We ran HSE on Li2CO3 in C2/m and found that its computed smallest direct gap is 6.726 eV. Experiment gives Li2CO3 (C2/c) an optical gap of 7.5 eV (roughly, between 7.1 and 7.6 eV by the onset's assumed shape, at 295 K, by reflection electron energy loss spectroscopy).
We ran rSCAN on a freestanding sheet of HfPtS4 (in-plane εxx = εyy = +1.5%) and found that its electron affinity is 5.43 eV.
When MnFeGe in P63/mmc (biaxial ε∥ = +1%, (0001) plane) is calculated with GGA-PBEsol, the net magnetic moment is 0.93 μB/atom.
We ran DFT-LDA on AgLiTe in Pnma (remark: doubtful: it includes the strain energy of another functional's geometry) and found that its formation energy is -0.44 eV/atom.
When SrAg2ZrSn2 in R3m (biaxial ε∥ = +0.8%, (0001) plane) is calculated with AM05, the volume is 25.5 Å³/atom.
We ran GGA-PBE on ZnAl in R-3m (biaxial ε∥ = +3%, (0001) plane) and found that its lowest optical phonon at the zone centre (negative if imaginary) is 126.0 cm⁻¹.
When KNbO3 in P4mm is calculated with MACE-MPA-0+D3(BJ) (machine-learned potential), the volume is 13.3 Å³/atom. Experimentally, it has a volume of 12.98 Å³/atom (diffraction).
When Au4InAg in R3 (-1% biaxial strain in the (0001) plane) is calculated with GGA-PBEsol, the lattice constant a is 4.993 Å, the lattice constant c is 14.58 Å, the density is 15.99 g/cm³, the mean distance to the nearest neighbour is 2.874 Å, the shortest distance from In to its first shell of neighbours is 2.883 Å and the longest distance from In to its first shell of neighbours is 2.958 Å.
We ran GGA-PBE on Na2NiO2 in I4/mmm (remark: not the ground state) and found that its largest spin moment on one atom is 1.215 μB.
When NaAlTe2 in Amm2 (on the lattice of AgAlTe2) is calculated with AM05, the density of states within about 0.2 eV of the Fermi level is 0.451 states/eV per atom and the mean Fermi velocity is 4.796 10⁵ m/s.
When TlCdVF6 in P42nm is calculated with PBE+U, the volume is 17.0 Å³/atom.
We ran WC on ordered Ge0.25Si0.75O2 in P321 (ordered, space group P321, 50% unlike pairs) (remark: doubtful: it includes the strain energy of another functional's geometry) and found that its energy relative to the P3 order is 0.096 meV/atom.
We ran GGA-PBEsol on ordered Ge0.25Si0.75 in R3m and found that its volume is 20.8 Å³/atom.
When Cd2HgTe3 in P3m1 is calculated with Stillinger-Weber (force field), the volume is 33.9 Å³/atom.
When ordered Sn0.75Si0.25 in P3m1 is calculated with vdW-DF, the volume is 34.4 Å³/atom.
We ran HSE on Hg2BeS2Se in I-4m2 and found that its computed band gap is 1.06 eV.
We ran GGA-PBE on NbO2 in I41/amd and found that its lattice constant a is 4.037 Å, its lattice constant c is 8.863 Å, its density is 5.744 g/cm³, its mean distance to the nearest neighbour is 2.019 Å, its shortest distance from Nb to its first shell of neighbours is 2.019 Å and its longest distance from Nb to its first shell of neighbours is 2.161 Å. Experiment gives NbO2 (I41/a) a density of 5.9 g/cm³ (single crystal, 293 K).
We ran r²SCAN+rVV10 on SrCaZr2O6 in Cmmm and found that its formation energy is -3.60 eV/atom.
When Ir2PtNiSi4 in Pm (uniaxial [001] strain of +3%) is calculated with SevenNet-0 (machine-learned potential), the energy relative to the unstrained cell is 3.284 meV/atom and the uniaxial stress, positive in tension is 2.683 GPa.
We ran GFN1-xTB (tight binding) on cubic diamond (C) and found that its mean electron effective mass is 0.37 m_e. When it is measured, the electron mass is 0.386 m_e (diamond, single crystal, conductivity, time-resolved cyclotron resonance).
We ran GGA-PBEsol on YScGaN3 in Imm2 and found that its hole mass (harmonic mean over directions) is 0.564 m_e.
We ran GGA-PBE on CaSn2Pb in P4/mmm and found that its density is 7.080 g/cm³, its mean distance to the nearest neighbour is 3.425 Å, its lattice constant a is 4.843 Å, its lattice constant c is 4.847 Å and its mean distance from the Ca site to its 12 nearest neighbours is 3.425 Å.
When SiWO5 in Pm is calculated with HSE06@PBE, the computed smallest direct gap is 4.517 eV.
When ordered W0.25Mo0.75S2 in Pmm2 is calculated with r²SCAN+rVV10, the computed smallest direct gap is 1.662 eV.